First-principles data

1. α-quartz silicon dioxide (P3221, trigonal), -2.4% uniaxial deformation along [0001]: PBE (remark: without LO-TO splitting) highest phonon wavenumber at q = 0 (without LO–TO splitting) 1131 1/cm; vs observed: unstrained SiO2 (P3221): highest zone-centre phonon 1157 cm⁻¹ (1.5 K, infrared reflectivity fit)
2. CdTe5 (Pmna): PBE+D3(BJ) volume 30.8 Å3/atom
3. rhombohedral Cr3MoO12 (R-3, rhombohedral): PBE mass per unit volume 3.680 g cm⁻³, average nearest-neighbor distance 1.761 angstrom, cell length a 10.43 angstrom, lattice parameter c 6.385 angstrom, average nearest-neighbor distance at the 6-coordinate Cr site 1.828 angstrom
4. germanium monoselenide, ultrathin sheet, both in-plane lattice constants changed by +1.5%: r2SCAN electron affinity χ 3.48 eV
5. rhombohedral PbGe2C (R3m, rhombohedral), under biaxial strain of +0.8% in the (11-20) plane: PBEsol lattice parameter c 19.27 angstrom, mass per unit volume 7.247 g cm⁻³, average nearest-neighbor distance 2.184 angstrom, d_min(C–first shell) 1.975 angstrom, longest center-to-vertex distance in the C coordination polyhedron 1.975 angstrom, ε⊥ (normal to the (11-20) plane) -0.426 %
6. Au2SnS3 (Imm2): PBEsol mass per unit volume 7.280 g cm⁻³, average nearest-neighbor distance 2.408 angstrom, cell length a 4.221 angstrom, unit-cell parameter b 11.75 angstrom, lattice parameter c 5.601 angstrom, average nearest-neighbor distance at the 4-coordinate S site 2.489 angstrom
7. tetragonal RhPd (P4/mmm, tetragonal), -3.6% uniaxial deformation along [110]: MACE-MPA-0 (machine-learned potential) minimum optical phonon frequency ω_min at the Γ point (imaginary modes negative) 122.0 1/cm
8. BaSnP2O8 (C2/m): PBE volume 15.0 Å3/atom; vs observed: volume 14.13 Å³/atom (293 K, diffraction)